Task: estimate the PBEsol result for 2H-SiC (space group P63mc) (+1.5% biaxial strain in the (10-10) plane, other dimensions held).
Answer: lowest optical phonon at the zone centre (negative if imaginary) 253.2 cm⁻¹, mean electronic relative permittivity 7.252 and long-wavelength refractive index (mean over directions) 2.693
Experiment gives unstrained SiC (2H, P63mc) a refractive index of 2.6686 (at 500 nm). Experiment gives unstrained SiC (P63mc) an electronic permittivity of 6.84 (along c, long-wavelength limit of Cauchy fit to measured indices).

Q: What does PBE give for TaCrCN (space group Pmm2, No. 25)?
A: The density is 10.96 g/cm³, the mean distance to the nearest neighbour is 2.110 Å, the lattice constant a is 2.764 Å, the lattice constant b is 2.888 Å, the lattice constant c is 4.917 Å and the mean distance from the Cr site to its 6 nearest neighbours is 2.115 Å.

Task: estimate the LDA result for YB<sub>6</sub> (space group Pm-3m, No. 221).
Answer: density of states within about 0.2 eV of the Fermi level 0.117 states/eV per atom

Q: What does GFN1-xTB (tight binding) give for ordered CuCl<sub>0.75</sub>Br<sub>0.25</sub> (space group P3m1, No. 156) (remark: without LO-TO splitting)?
A: The highest zone-center phonon is 253 cm⁻¹.

Q: What does PBEsol give for elpasolite Cs<sub>2</sub>LiLaCl<sub>6</sub> (sheared by +1.5% between the [001] and [110] axes)?
A: The energy relative to the unstrained cell is 0.212 meV/atom and the shear stress is 0.153 GPa.

Task: estimate the PBEsol result for delta′-Ti<sub>2</sub>N (space group I4<sub>1</sub>/amd, No. 141) (biaxially strained by -1.6% in the (001) plane).
Answer: density of states within about 0.2 eV of the Fermi level 0.386 states/eV per atom, energy relative to the unstrained cell 10.30 meV/atom and mean in-plane stress, positive in tension -8.632 GPa

Q: What does r2SCAN give for MnP-type NiSi (under an applied pressure of 3 GPa)?
A: The density of states within about 0.2 eV of the Fermi level is 0.253 states/eV per atom and the melting point is 1310 K.
In the lab, NiSi (MnP type, Pnma) at ambient pressure shows a melting point of 992 °C.

Q: What does PBE give for ordered Mg<sub>0.4</sub>Zn<sub>0.6</sub>O (space group R3m, No. 160)?
A: The lattice constant a is 3.271 Å, the lattice constant c is 39.83 Å, the density is 4.383 g/cm³ and the mean distance to the nearest neighbour is 1.994 Å.

Q: What does WC give for HfZr<sub>2</sub>SiO<sub>8</sub> (space group Cm, No. 8) (lattice fixed to that of HfZr<sub>2</sub>TiO<sub>8</sub>) (remark: doubtful)?
A: The hole mass (harmonic mean over directions) is 7.227 m_e.

Q: What does MACE-MPA-0 (machine-learned potential) give for ordered Hf<sub>0.5</sub>Zr<sub>0.5</sub>N (space group P4/mmm, No. 123) (biaxially strained by +0.8% in the (001) plane)?
A: The energy relative to the unstrained cell is 2.529 meV/atom and the mean in-plane stress, positive in tension is 4.158 GPa.

Q: What does GFN1-xTB (tight binding) give for ordered WS<sub>0.25</sub>Se<sub>1.75</sub> (space group Pm, No. 6) (biaxially strained by +1% in the (001) plane) (remark: doubtful)?
A: The electron effective mass is 0.65 electron masses.

Q: What does PBE give for Lu<sub>3</sub>Co<sub>11</sub>B<sub>4</sub> (space group P6/mmm, No. 191)?
A: The largest spin moment on one atom is 1.580 μB.

Task: estimate the PBE result for TlPbI3 (space group Pm-3m) (at 6 GPa).
Answer: volume 40 Å³ per atom
In the lab, TlPbI3 (Cmcm) at ambient pressure shows a volume of 40.81 Å³/atom (diffraction).

Task: estimate the PBE+U result for CaVGeO<sub>5</sub> (space group C2/c, No. 15).
Answer: magnetic moment 0.1 μB per atom

Task: estimate the rVV10 result for GeSc<sub>3</sub>SbS<sub>7</sub> (space group P3m1, No. 156).
Answer: formation energy -1.4 eV per atom

Task: estimate the PBEsol result for MgZnO2 (space group R-3m) (remark: doubtful: it includes the strain energy of another functional's geometry).
Answer: energy relative to the Pmc21 structure 1.74 meV/atom

Q: What does PBE give for ordered Ba<sub>0.5</sub>Sr<sub>0.5</sub>Zr<sub>0.5</sub>Ti<sub>0.5</sub>O<sub>3</sub> (space group P4<sub>2</sub>/m, No. 84)?
A: The electron effective mass is 0.60 electron masses.

Task: estimate the vdW-DF result for Si<sub>3</sub>CGe<sub>2</sub> (space group P3m1, No. 156) (-1.5% (10-10) biaxial strain, out-of-plane dimension fixed).
Answer: density of states within about 0.2 eV of the Fermi level 0.110 states/eV per atom

Q: What does PBE+D3(BJ) give for NbSnTe4 (space group P2/m)?
A: The volume is 29 Å³ per atom.

Task: estimate the PBEsol result for BaW<sub>6</sub>O<sub>18</sub> (space group P6mm, No. 183) (biaxially strained by -3% in the (0001) plane).
Answer: density of states within about 0.4 eV of the Fermi level 0.137 states/eV per atom and mean in-plane stress, positive in tension -14.97 GPa

Q: What does SCAN give for ordered PbZr<sub>0.5</sub>Ti<sub>0.5</sub>O<sub>3</sub> (space group I4mm, No. 107) (biaxially strained by +1% in the (001) plane) (remark: doubtful)?
A: The electron effective mass is 0.92 electron masses.

Q: What does PBEsol give for FeCuMn<sub>4</sub>O<sub>8</sub> (space group F-43m, No. 216) (remark: not the ground state)?
A: The formation energy is -1.5 eV per atom.

Task: estimate the rev-vdW-DF2 result for CuBiS2 (space group P3m1).
Answer: density 5.986 g/cm³, mean distance to the nearest neighbour 2.412 Å, lattice constant a 3.883 Å, lattice constant c 7.151 Å and mean distance from the Cu site to its 3 nearest neighbours 2.283 Å
Experiment gives CuBiS2 (emplectite, Pnma) a density of 6.38 g/cm³.

Task: estimate the SCAN result for Ge<sub>2</sub>SbGaTe<sub>5</sub> (space group P3m1, No. 156).
Answer: density of states within about 0.2 eV of the Fermi level 0.276 states/eV per atom